Calculated properties

| Crystal | Space group | Functional | ΔEf [eV per atom] | observed |
|---|---|---|---|---|
| LaTh4Sb12 | Im-3, cubic | r²SCAN | -0.33 | - |
| NH4H2PBr2 | C2/m | r²SCAN+D4 | -0.40 | - |
| Ta4SbAs3 | Pmm2, orthorhombic | r²SCAN | -0.44 | - |
| Na5Cu3Au2O10 | C2/m, monoclinic | r²SCAN+rVV10 | -1.07 | - |
| KBa2InS4 | Ama2, orthorhombic | r²SCAN | -1.73 | - |
| CuPtSbSe3 | P2_1, monoclinic | r²SCAN | -0.28 | - |
| Cs3BiO4 | I-42m, tetragonal | r²SCAN+rVV10 | -1.39 | - |
| RbScF4 | Cmc2_1, orthorhombic | r²SCAN+rVV10 | -3.91 | - |
| Ni4As3P5 | R3 | r²SCAN | -0.34 | - |
| LiCo2O3 | C2/m, monoclinic | r²SCAN+U | -1.50 | - |
| LaYCo4 | R3m, rhombohedral | r²SCAN | 0.03 | - |
| Ta3Nb2WSi2 | C2, monoclinic | PBE | -0.39 | - |
| D024 HfPt3 | P6_3/mmc, hexagonal | r²SCAN | -1.15 | formation enthalpy -513 kJ/mol (298 K) |
| CsRb2P | Fm-3m, cubic | r²SCAN+rVV10 | -0.32 | - |
| CoRh8 | I4/mmm, tetragonal | r²SCAN | 0.03 | - |
| B2 ScPt | Pm-3m, cubic | r²SCAN | -1.30 | formation enthalpy -209.6 kJ/mol, or -1.086 eV/atom |